Computed values

1. yttrium scandate (YScO3) [P6_3/mmc, hexagonal], (0001) plane strained biaxially by -1.5%: LAK mean atomic volume 13.7 Å3/atom
2. Pb2CoReO6 [I4/m, tetragonal]: SevenNet-0 (machine-learned potential) mean atomic volume 13.0 Å3/atom
3. LaNbO4 [P-4m2]: DFT-PBE mean atomic volume 12.8 Å3/atom [measured: LaNbO4 (C2/c): volume = 13.95 Å³/atom (diffraction)]
4. Ir2Al9 [P2_1/c, monoclinic]: PET-OMat-S (machine-learned potential) mean atomic volume 16.5 Å3/atom [measured: volume = 16.23 Å³/atom (diffraction)]
5. SiSn [P63mc], at 6 GPa: DFT-PBEsol mean atomic volume 24.9 Å3/atom
6. lead sulfite (PbSO3) [P2_1/m, monoclinic], (010) plane strained biaxially by +2.25%: DFT-PBEsol mean atomic volume 14.9 Å3/atom [measured: unstrained PbSO3 (P21/m): volume = 14.77 Å³/atom (diffraction)]
7. Pt2Al3 [P-3m1, trigonal], at a pressure of 8 GPa: DFT-r2SCAN mean atomic volume 15.3 Å3/atom
8. Pt7PdGeSi7 [Pm, monoclinic]: DFT-r2SCAN mean atomic volume 15.2 Å3/atom
9. CdZnS2 [P3m1, trigonal]: SevenNet-0 (machine-learned potential) mean atomic volume 23.1 Å3/atom
10. BaCrS2 [P4/nmm, tetragonal]: DFT-PBEsol mean atomic volume 23.1 Å3/atom
11. lithium arsenide (Li3As) [Fm-3m, cubic]: DFT-PBEsol mean atomic volume 14.0 Å3/atom [measured: Li3As (P63/mmc): volume = 16.27 Å³/atom (diffraction)]
12. Ge7Si [P3m1], -1% biaxial strain in the (0001) plane: DFT-PBE mean atomic volume 23.1 Å3/atom
13. AgCuCl2 [P4/mmm, tetragonal]: PW91 mean atomic volume 19.7 Å3/atom
14. rock-salt indium nitride [Fm-3m, cubic]: PBE+rVV10L mean atomic volume 12.9 Å3/atom [measured: InN (P63mc): volume = 15.39 Å³/atom (diffraction)]
15. Hf2VTiO8 [P-4m2, tetragonal]: DFT-PBEsol mean atomic volume 10.1 Å3/atom
16. MgZn2-type Be2Cr: MACE-MPA-0 (machine-learned potential) mean atomic volume 8.8 Å3/atom
17. MgZnO2 [P-6m2, hexagonal], [0001] axis strained uniaxially by -0.8%: DFT-PBEsol mean atomic volume 11.2 Å3/atom
18. Cd2SeTe [P3m1, trigonal], (0001) plane strained biaxially by +0.75%: DFT-PBE mean atomic volume 33.0 Å3/atom
19. Ti3Nb3C4 [P3m1, trigonal]: DFT-r2SCAN mean atomic volume 12.8 Å3/atom
20. Mg2SSe [Cm, monoclinic]: DFT-r2SCAN mean atomic volume 24.3 Å3/atom
21. PbSn4S5 [I4/mmm]: DFT-PBEsol mean atomic volume 24.1 Å3/atom
22. Mg2Cu [P6_222, hexagonal]: SevenNet-l3i5 (machine-learned potential) mean atomic volume 18.1 Å3/atom [measured: Mg2Cu (Fddd): volume = 18.22 Å³/atom (diffraction)]
23. indium fluoride (InF3) [Pnma, orthorhombic]: DFT-PBEsol mean atomic volume 11.5 Å3/atom [measured: InF3 (R-3c): volume = 15.19 Å³/atom (diffraction)]
24. Ge7Si3 [R3m, rhombohedral], (10-10) plane strained biaxially by -0.8%: GFN1-xTB (tight binding) mean atomic volume 23.4 Å3/atom
25. TiW3 [C2/m, monoclinic], [010] axis strained uniaxially by -1%: DFT-r2SCAN mean atomic volume 15.9 Å3/atom
26. MoIrGe2 [P21], -0.8% biaxial strain in the (001) plane: DFT-r2SCAN mean atomic volume 15.2 Å3/atom
27. PbSi3C4 [Amm2, orthorhombic], chemically ordered, Pm: DFT-PBEsol mean atomic volume 12.1 Å3/atom
28. rock-salt strontium selenide: DFT-r2SCAN mean atomic volume 30.9 Å3/atom [measured: volume = 30.23 Å³/atom (diffraction)]
29. wurtzite zinc oxide: SevenNet-l3i5 (machine-learned potential) mean atomic volume 12.4 Å3/atom [measured: volume = 11.90 Å³/atom (293 K, diffraction)]
30. γ-indium monoselenide [R3m, rhombohedral]: PBE+D3 mean atomic volume 30.2 Å3/atom
31. MgPbBi2 [P4/mmm], -1.2% biaxial strain in the (001) plane: PET-OMAD-S (machine-learned potential) mean atomic volume 28.0 Å3/atom
32. thortveitite-type magnesium pyroarsenate: DFT-PBEsol mean atomic volume 12.1 Å3/atom [measured: volume = 11.77 Å³/atom (diffraction)]